Calculated properties

AlB2-type MgB2 (P6/mmm), +1.5% shear strain between [1-100] and [11-20] by HSE06 → computed band gap 0.0 eV [measured: unstrained MgB2 (P6/mmm): band gap = 0 eV (a metal, no gap)]
Y$_2$SeS$_2$ (C2/c) by PBEsol (remark: doubtful) → hole mass (harmonic mean over directions) 0.677 m_e
MgZn$_3$S$_3$Se (Amm2), ε$_{biax}$ = -3% in the (001) plane by r2SCAN → longest distance from Se to its first shell of neighbours 2.440 Å, strain normal to the (001) plane 3.607 %
Ga$_3$P$_2$As (C222) by HSE06 → computed band gap 2.0 eV
KHBr$_2$ (R-3m), uniaxial [1-100] strain of -3.6% by r2SCAN (remark: doubtful: the cell may not be fully relaxed; without LO-TO splitting) → top optical phonon 818 cm⁻¹
MgZnTe$_2$ (P-4m2), uniaxial [001] strain of +1.2% by r2SCAN → lattice constant a 4.412 Å, lattice constant c 6.413 Å, density 4.589 g/cm³, mean distance to the nearest neighbour 2.700 Å, shortest distance from Te to its first shell of neighbours 2.673 Å, longest distance from Te to its first shell of neighbours 2.783 Å
Ba$_5$SeS$_3$Te (Cm) by PBEsol (remark: doubtful) → hole mass (harmonic mean over directions) 0.487 m_e
VPtGa (F-43m) by r2SCAN → volume 17 Å³ per atom
Sr$_3$Al$_2$As$_4$ (C2/c), +1.5% (100) biaxial strain, out-of-plane dimension fixed by PBEsol (remark: doubtful) → static permittivity 19
Heusler ZrPd$_2$Al, ε$_{biax}$ = +2% in the (001) plane by r2SCAN (remark: without LO-TO splitting) → top optical phonon 259 cm⁻¹
TiMoAl$_2$ (Imm2) by MACE-MPA-0 (machine-learned potential) → bulk modulus 143 GPa
Sc2ZrAg3 (P4/mmm), on the lattice of Sc2ZrPd3 by r2SCAN → mean distance to the nearest neighbour 2.840 Å, mean distance from the Ag site to its first shell of neighbours 3.015 Å
BaMgPH (P6$_3$mc), ε$_{biax}$ = -2% in the (0001) plane by PBEsol+D3(BJ)+SOC → lowest optical phonon at the zone centre (negative if imaginary) 70.45 cm⁻¹
Ga$_2$AlP$_2$As (Cm) by r2SCAN → lowest optical phonon at the zone centre (negative if imaginary) 70.09 cm⁻¹, mean electronic relative permittivity 9.163, long-wavelength refractive index (mean over directions) 3.027
GeSi$_3$O$_8$ (C2/m), lattice fixed to that of SnSi$_3$O$_8$ by LDA → computed band gap 3.0 eV
TaNbVSi$_6$ (P2) by r2SCAN → mean distance from the V site to its 10 nearest neighbours 2.641 Å